Calculated properties

Co3CuHf2 in P63/mmc | r²SCAN | net spin moment 0.53 μB per atom
Ag6O2ClBr in Cmmm | MACE-MPA-0 (machine-learned potential) (remark: doubtful) | Hill shear modulus 8.43 GPa | Hill-averaged Young's modulus 24.15 GPa | polycrystalline Poisson's ratio ν (Hill average) 0.432 | aggregate compressional wave velocity V_P 3.167 km s⁻¹ | aggregate shear-wave velocity V_S 1.092 km s⁻¹ | elastic Debye temperature θ_D 139.4 K
C6H10N2O4 in Ibam, P = 4 GPa | HSE06+D3 | computed minimum direct band gap 2.397 eV
PuNTe in P4/nmm | rVV10 | ρ 10.40 g/cm³ | average distance from each atom to its closest neighbor 2.615 angstrom | a 3.975 angstrom | c lattice constant 7.793 angstrom | mean bond length between the Pu site and its 4 nearest neighbours 2.279 angstrom
CuSrSb in P63/mmc | HSE | computed minimum direct band gap 0.959 eV
CuPt2Cr in P4/mmm | SevenNet-l3i5 (machine-learned potential) | Hill shear modulus 69.64 GPa | Hill-averaged Young's modulus 185.0 GPa | Γ-point frequency of the computational cell's topmost phonon branch 283.5 cm^-1 | polycrystalline Poisson's ratio ν (Hill average) 0.329 | aggregate compressional wave velocity V_P 4.210 km s⁻¹ | aggregate shear-wave velocity V_S 2.127 km s⁻¹
Sr3NiBi2O9 in P-3m1 | GGA-PBEsol | mean atomic volume 13.7 Å³ per atom
MgTeMoO6 in P21212, +2% biaxial strain in the (001) plane | rev-vdW-DF2 | mean atomic volume 13.6 Å³ per atom; vs experimental value: unstrained MgTeMoO6 (P21212): volume 13.12 Å³/atom (296 K, diffraction)
MoSbF6 in P-3 | PET-OMat-S (machine-learned potential) (remark: not the ground state) | aggregate shear-wave velocity V_S 1.987 km s⁻¹ | elastic Debye temperature θ_D 245.1 K
CaBi2GeO6 in R3 | HSE | computed VBM–CBM gap 4.21 eV
Ni2NpGe2 in P4/mmm, uniaxial [001] strain of +1% | HSE | net spin moment 0.00 μB per atom
MoPt3Cu2 in P4/mmm, +0.5% biaxial strain in the (001) plane | EAM (force field) | mean atomic volume 13.8 Å³ per atom